First-principles data

Calculations on tetragonal zinc silicate (I-42m) (at a pressure of 6 GPa) with PET-OMat-S+D3(BJ) (machine-learned potential) yield a volume of 11.9 Å³/atom. In experiments on Zn2SiO4 (R-3) at ambient pressure, the volume is 12.46 Å³/atom (diffraction).
With WC, we obtain for orthorhombic Sr2MgAu (Amm2) a volume of 32.2 Å³/atom.
Calculations on cubic HfIrCoAl (F-43m) with r2SCAN-L yield a volume of 14.9 Å³/atom.
Calculations on hexagonal niobium carbide (P-6m2) with PET-OMat-S (machine-learned potential) yield a volume of 11.8 Å³/atom. As measured, NbC (Fm-3m) has a volume of 11.16 Å³/atom (diffraction).
Calculations on trigonal NbTaSi2C4 (P3m1) with optB88-vdW yield a volume of 12.4 Å³/atom.
Calculations on hexagonal Ti5AlC2 (P-6m2) with PET-OMAD-S (machine-learned potential) yield a volume of 13.7 Å³/atom.
Calculations on LaPdGa2Al4 (P4/mmm) with r2SCAN+SOC yield a volume of 18.8 Å³/atom.
Calculations on 3R-niobium disulfide with HSE06+D3(BJ) yield a volume of 18.1 Å³/atom.
With r2SCAN meta-GGA, we obtain for tetragonal ScPt2Ga (I-4m2) a volume of 16.0 Å³/atom.
Calculations on tetragonal CeMnGe (P4/nmm) with DFT (PBEsol) yield a volume of 18.6 Å³/atom.
With HSE12s+SOC, we obtain for tetragonal Sc4Ta4Sn3Ge (I4mm) a volume of 20.9 Å³/atom.
With HSE06 hybrid DFT, we obtain for trigonal Rb2PdF6 (P-3m1) a volume of 16.9 Å³/atom. Experimentally, Rb2PdF6 (Fm-3m) has a volume of 17.48 Å³/atom (diffraction).